δ-WN (space group #187) by AM05 => calculated band gap 0.00 eV
CsCl-type RbI by DFT (PBEsol) => calculated band gap 3.41 eV; vs experimental value: RbI (rocksalt, Fm-3m): band gap 6.1 eV
CsK₂Sb (space group #225), at a pressure of 3 GPa by DFT-LDA => calculated band gap 1.26 eV; vs experimental value: CsK2Sb (Fm-3m) at ambient pressure: band gap 1.0 eV
antifluorite Li₂O by GW (G0W0 from PBE) => calculated band gap 7.34 eV; vs experimental value: band gap 8.0 eV
RbO3Cl (space group R3m) by DFT (r2SCAN) => calculated band gap 5.73 eV
Na2PbO2 (space group I4/mmm) by DFT (PBE) => calculated band gap 0.00 eV
wurtzite ZnTe (space group P63mc), -2.4% biaxial strain in the (0001) plane by HSE06@PBE => calculated band gap 2.25 eV; vs experimental value: ZnTe (P63mc): band gap 2.3 eV (nanostructure, micro-photoluminescence of single nanowires at room temperature)
rhombohedral Sb (space group R-3m) by WC => calculated band gap 0.00 eV; vs experimental value: Sb (amorphous): band gap 0.1 eV
Ni3Si (space group Pm-3m) by DFT (PBEsol) => calculated band gap 0.00 eV; vs experimental value: band gap 0 eV (metallic, no gap)
NbTaMo2 (space group Cmmm) by DFT (PBE) => calculated band gap 0.00 eV
tetragonal perovskite PbTiO₃, +2.4% isotropic strain within the (001) plane by hybrid DFT (HSE06) => calculated band gap 2.87 eV
rhombohedral Al₄C₃ (space group #166), +1.6% uniaxial deformation along [0001] by DFT-LDA => calculated band gap 1.27 eV; vs experimental value: unstrained Al4C3 (R-3m): band gap 2.0 eV (approximate value)